Compound & Space group & System & Functional & Remark & Result & experimental value \\
\hline
VNiSn & No. 63 & - & DFT-PBE & - & volume per atom 15.3 Å³/atom & - \\
CdSc$_2$O$_4$ & No. 227 & - & MACE-MPA-0 (machine-learned potential) & - & volume per atom 13.3 Å³/atom & - \\
BaLaGaO$_4$ & No. 107 & - & DFT-PBEsol & - & m$_e$* 0.62 m_0 & - \\
In2Ga4ScAlSe12 & P1, #1 & -1.5% biaxial strain parallel to (010) & PBEsol0 & doubtful: it includes the strain energy of another functional's geometry & ΔE vs. the undeformed cell 0.797 meV atom⁻¹ & - \\
Nb$_2$O$_5$ & No. 59 & - & DFT-PBEsol & - & volume per atom 13.9 Å³/atom & Nb2O5 (C2/c): volume = 11.91 Å³/atom (diffraction) \\
YSc$_2$N$_3$ & No. 164 & +2% [0001] uniaxial strain & DFT-PBEsol & - & volume per atom 12.3 Å³/atom & - \\
NbMoCo6 & P-6m2 & - & DFT-PBE & - & unit cell dimension a 5.132 angstrom; length of lattice vector c 4.116 angstrom; D$_{calc}$ 9.593 g/cm³; average nearest-neighbor distance 2.491 angstrom; shortest Co nearest-neighbour distance 2.437 angstrom; distance from cobalt to the furthest atom in its first coordination sphere 2.695 angstrom & - \\
As$_2$Te$_2$Se & No. 160 & - & SevenNet-l3i5+D3(BJ) (machine-learned potential) & - & volume per atom 24.7 Å³/atom & - \\
L11 NiCu & R-3m & - & DFT-PBEsol & - & unit cell dimension a 2.473 angstrom; length of lattice vector c 12.20 angstrom; D$_{calc}$ 9.422 g/cm³; average nearest-neighbor distance 2.473 angstrom; shortest Ni nearest-neighbour distance 2.473 angstrom; distance from nickel to the furthest atom in its first coordination sphere 2.485 angstrom & - \\
Ge3Si13 & Pm & -0.75% biaxial strain in the (001) plane & DFT-PBE & - & volume per atom 20.8 Å³/atom & - \\
ordered W$_{0.75}$Mo$_{0.25}$S$_{1.75}$Se$_{0.25}$ & No. 156 & -0.5% [1-100] uniaxial strain & DFT-PBE & - & hole effective mass (harmonic mean over directions) 0.848 m_0 & - \\
Al$_6$AsSb$_5$ & No. 8 & - & DFT-PBEsol & - & D$_{calc}$ 4.151 g/cm³; average nearest-neighbor distance 2.601 angstrom; unit cell dimension a 14.27 angstrom; length of lattice vector b 4.306 angstrom; length of lattice vector c 12.17 angstrom; conventional unit-cell parameter β 115.2 ° & - \\
Bi$_2$O$_2$Se & No. 139 & - & DFT-PBE & - & calculated bandgap energy 0.40 eV & - \\
MnB$_2$ & No. 191 & (0001) in-plane biaxial strain of -1.6% & DFT-PBEsol & - & strain perpendicular to the (0001) plane 1.438 % & - \\
Li$_6$CS & No. 187 & - & DFT-PBEsol & - & formation energy -0.29 eV atom⁻¹ & - \\
Y2GeSiO7 & Pm & +2% biaxial strain in the (001) plane, other dimensions held & TPSS & - & calculated lowest direct band-gap energy E$_{dir}$ 4.308 eV & - \\
Al$_3$B$_5$N$_8$ & No. 25 & 1 GPa & vdW-DF-cx & - & volume per atom 9.6 Å³/atom & - \\
Al$_2$O$_3$ & No. 160 & - & AM05 & - & volume per atom 9.2 Å³/atom & Al2O3 (R-3c): volume = 8.49 Å³/atom (298 K, diffraction) \\
Hf$_3$SnS$_8$ & No. 10 & - & PBE+D3(BJ) & - & ⟨d⟩ from the Sn site to its 6 NNs 2.574 angstrom & - \\
AlBAs$_2$ & No. 160 & +3% [0001] uniaxial strain & GW (G₀W₀@PBEsol) & - & calculated lowest direct band-gap energy E$_{dir}$ 1.301 eV & - \\
Ruddlesden–Popper Ba$_3$Zr$_2$O$_7$ & - & under +4.5% shear between [110] and [001] & DFT-PBEsol & - & ΔE vs. the undeformed cell 5.541 meV atom⁻¹; shear component of the stress tensor 2.486 GPa & - \\
La$_2$O$_2$Te & No. 139 & (001) biaxial strain, ε$_∥$ = +2%, ε$_⊥$ = 0 & DFT-HSE06 & - & calculated lowest direct band-gap energy E$_{dir}$ 3.040 eV & - \\
ordered In$_{0.5}$Ga$_{0.5}$P$_{0.5}$As$_{0.5}$ & No. 115 & - & PET-MAD-S 1.6 (machine-learned potential) & - & formation energy -0.40 eV atom⁻¹ & - \\
BaSrTi2O6 & P4/mmm & -0.75% uniaxial strain along [001] & PET-OMAD-S (machine-learned potential) & - & volume per atom 12.1 Å³/atom & - \\
ordered ScIn$_{0.5}$Al$_{0.5}$O$_3$ & No. 146 & (0001) in-plane biaxial strain of -2% & DFT-PBEsol & - & volume per atom 10.7 Å³/atom & - \\
ordered AlTe$_{0.5}$Se$_{0.25}$S$_{0.25}$ & - & free-standing 2D crystal & DFT (LDA) & - & average nearest-neighbor distance 2.439 angstrom; height difference Δz between the highest and lowest atoms 5.300 angstrom; unit cell dimension a 3.822 angstrom; length of lattice vector b 6.567 angstrom; ⟨d⟩ from the Al site to its 4 NNs 2.519 angstrom & - \\
rutile (TiO$_2$) & - & - & DFT-r2SCAN & doubtful & m$_e$* 0.88 m_0 & TiO2 (anatase, I41/amd): electron mass = 1 m_e (single crystal) \\
TaC & No. 186 & relaxed from P63mc polymorph 1 & DFT-PBEsol & - & D$_{calc}$ 11.68 g/cm³; average nearest-neighbor distance 2.069 angstrom; unit cell dimension a 3.407 angstrom; length of lattice vector c 16.38 angstrom; minimum Ta–neighbor distance d$_{min}$ 2.060 angstrom & TaC (Fm-3m): density = 14.48 g/cm³ (theoretical density) \\
Fe$_2$Pd$_3$ & No. 139 & at the lattice parameters of Fe$_2$Co$_3$ & DFT-PBE & - & D(E) averaged from about 0.2 eV below to about 0.2 eV above E$_F$ 0.971 states/eV per atom; near-E$_F$ spin polarization -64.90 %; maximum spin magnetic moment on a single atom 2.833 μB & - \\
HfTaC$_2$ & No. 123 & at the lattice parameters of TiTaC$_2$ & DFT-PBE & - & θ$_D$ from the mean sound velocity 631.8 K & - \\
Pb3SSeTe & Imm2 & - & DFT-PBE & - & m$_e$* 0.58 m_0 & - \\
ordered Hf$_{0.5}$Zr$_{0.5}$N & No. 187 & - & DFT-r2SCAN & - & D(E) averaged from about 0.2 eV below to about 0.2 eV above E$_F$ 0.248 states/eV per atom; mean Fermi speed 4.818 10⁵ m/s & - \\